First-principles data

Q: What does PET-OMat-S (machine-learned potential) give for hexagonal Nb4Ni3 (space group P6/mmm)?
A: The volume is 15 Å³ per atom.

Q: What does HISS+SOC give for Nb6NiCu (space group Pm-3)?
A: The volume is 16 Å³ per atom.

Task: estimate the DFT-PBEsol result for trigonal HgZn5S5Se (space group P3m1) (-2.4% uniaxial strain along [0001]).
Answer: volume 20 Å³ per atom

Task: estimate the DFT (r2SCAN) result for BaHfAsPO8 (space group Cm).
Answer: volume 15 Å³ per atom

Q: What does rev-vdW-DF2 give for MoO3 (space group Cmcm) (+1% uniaxial strain along [010])?
A: The volume is 13 Å³ per atom.
In experiments on unstrained MoO3 (Pnma), the volume is 12.69 Å³/atom (diffraction).

Task: estimate the AM05 result for B4NP2As (space group Pmm2).
Answer: volume 11 Å³ per atom

Task: estimate the rigid-ion Morse (force field) result for rhombohedral Ba3NiO4 (space group R-3c).
Answer: volume 19 Å³ per atom

Task: estimate the rev-vdW-DF2 result for ZrMo2O8 (space group C2/m) (+0.8% uniaxial strain along [001]).
Answer: volume 15 Å³ per atom
Experimentally, unstrained ZrMo2O8 (C2/c) has a volume of 13.00 Å³/atom (diffraction).